Computed values

compound; space group; system; method; remark; result; observed
Ga1 Mg2; P6_3/mmc, #194; -; TM; -; cell volume per atom 19.8 Å³/atom; Ga1 Mg2 (P-62c): volume 20.15 Å³/atom (diffraction)
ordered GaP0.2As0.8; I-4m2, #119; +1.6% (001) biaxial strain, out-of-plane dimension fixed; PET-MAD-S 1.6 (machine-learned potential); -; lowest zone-center optical phonon frequency (negative if imaginary) 62.86 1/cm; -
Pd8Te; I4/mmm; -; PBEsol; without LO-TO splitting; highest Γ-point phonon frequency 193 1/cm; -
Nb; Im-3m; -1.5% uniaxial strain along [001]; r2SCAN; -; cell volume per atom 17.9 Å³/atom; unstrained Nb (Im-3m): volume 17.98 Å³/atom (diffraction)
C1 Sc2 Se1; P6_3/mmc, #194; -; PET-OMAD-S (machine-learned potential); -; "single-crystal elastic constant C44 90.85 GPa; Voigt-Reuss-Hill Poisson ratio ν_VRH 0.203; isotropic aggregate V_P 6.918 km s⁻¹; v_t (polycrystal) 4.224 km s⁻¹; Debye temperature derived from elastic moduli 552.7 K"; -
AgGaSe2 (AGSe); P-4m2, #115; -; B1WC; -; calculated smallest direct gap 0.843 eV; AgGaSe2 (I-42d): band gap 1.7 eV (optical absorption edge)
Cu2 S3 Si1 Te1 Zn1; Cm, #8; -; PET-OMat-S (machine-learned potential); -; B_0 68 GPa; -
Rb3WO3F3; R3; -; r2SCAN; without LO-TO splitting; highest Γ-point phonon frequency 919 1/cm; -
TaTi2Al4; I4/mmm; -; r2SCAN; -; room-temperature resistivity 41.0 μΩ-cm; -
Lu1 Na1 Po2; R-3m, #166; -; LDA+SOC; doubtful: it includes the strain energy of another functional's geometry; heat of formation -0.84 eV per atom; -
Cs1 Li1 Mn1 Te2; I-4m2, #119; -; HSE06; not the ground state; cell volume per atom 33.5 Å³/atom; -
Ba4PO; P2/m; -; HSE03+SOC; -; calculated band gap 0.00 eV; -